Compound	Symmetry	System	Theory	Result	experiment
SrSc3P3	Pmma	-	r2SCAN	density 3.26 g cm⁻³; energy relative to the most stable decomposition products 70 meV atom⁻¹; atomization energy per atom 4.83 eV atom⁻¹; DOS at E_F 0.52 per eV per atom	-
manganese gallium nitride (Mn3GaN)	Pm-3m	-	r2SCAN	total magnetic moment per atom 0.70 μ_B/atom	-
LiBaBr3	Ama2	-	r2SCAN+rVV10	low-frequency dielectric constant 8.9	-
CaTe3	Cmcm	-	r2SCAN+rVV10	density 5.61 g cm⁻³; atomization energy per atom 3.23 eV atom⁻¹; DOS at E_F 0.667 per eV per atom	-
KNb3S6	P6322	wavelength: 555, thickness: 200	r2SCAN	minimum ħω_p over polarizations 0.09 eV; middle principal plasma frequency normalised by the highest 1; transparency bandwidth above the lowest plasmon energy 1.24 eV; R at 555 nm 26 %; −ε′/ε″ (555 nm) 0.00; lightness in CIE L*a*b* colour space 58	-
delafossite copper scandium oxide	R-3m	-	r2SCAN	ε_∞ 5.53	-
silver indium ditelluride (AgInTe2)	Pmc21	-	PBE	calculated band gap 0.00 eV	AgInTe2 (I-42d): band gap = 1.03 eV
CsRb2	P63/mmc	wavelength: 633, thickness: 10	r2SCAN	reflectance difference between polarizations at 633 nm 2 points	-
ScNiGe	Pnma	-	r2SCAN, from the optical spectrum	plasma frequency ω_p of the free electrons 3.56 eV	-
LiGaSnS4	I-4	-	r2SCAN+rVV10	formation enthalpy -0.86 eV atom⁻¹	-
SbAsTe3	P-3m1	temperature: 300, doping: 18	r2SCAN's bands with HSE06's correction to the gap (without spin-orbit coupling)	calculated band gap of the band structure used (negative for band overlap) 0.50 eV	-
Sb2(AsO4)(PO4)	P-1	-	r2SCAN	density 4.51 g cm⁻³; energy relative to the most stable decomposition products 14 meV atom⁻¹; atomization energy per atom 4.54 eV atom⁻¹	-
bismuth selenide bromide (BiSeBr)	Pnma	-	r2SCAN+D4	potential well depth ΔE of the polar state 0.0 meV atom⁻¹; polarisation reversal barrier 0.0 meV atom⁻¹	-
CsTl2VO4	I-42m	-	the Bethe-Salpeter equation (on r2SCAN's bands)	S_1 exciton binding energy (BSE) 0.214 eV; splitting between the lowest singlet and the lowest bright exciton 0.000 meV	-
LiBiO2	Pnma	-	r2SCAN+D4	formation enthalpy -1.60 eV atom⁻¹	-
Ba3O2(O2)	I4/mmm	-	r2SCAN	electron effective mass 0.65 m_0	-
YZnAsO	R-3m	-	r2SCAN	total magnetic moment per atom 0.00 μ_B/atom	-
CoAsO4	I41md	-	r2SCAN+U	frequency of the highest optical mode at q = 0 neglecting LO–TO splitting 859 cm⁻¹; frequency of the most intense IR-active mode 717 cm⁻¹; fraction of the total IR intensity in the strongest line 32 %; maximum IR mode intensity 1373 km/mol per formula unit; total IR intensity per unit volume 79.58 km/mol per Å³	-
YGaSb2O8	P2/c	-	HSE06	calculated band gap 3.62 eV	-
diaspore (AlO(OH))	Pnma	-	r2SCAN	density 3.40 g cm⁻³; energy relative to the most stable decomposition products -22 meV atom⁻¹; atomization energy per atom 5.39 eV atom⁻¹	density = 3.4 g/cm³ (diaspore, specific gravity)
Mg3Ti2B2O4	R-3m	-	r2SCAN	volume 9.2 Å3/atom	-
molybdic anhydride (MoO3)	I4mm	-	r2SCAN+D4, averaged at 300 K	mean hole effective mass m_h* 1.56 m_0	-
BSeBr	Pnma	-	HSE06	calculated min. direct gap 2.99 eV	-
CaSb2O4	P42/mbc	-	r2SCAN	calculated min. direct gap 2.96 eV	-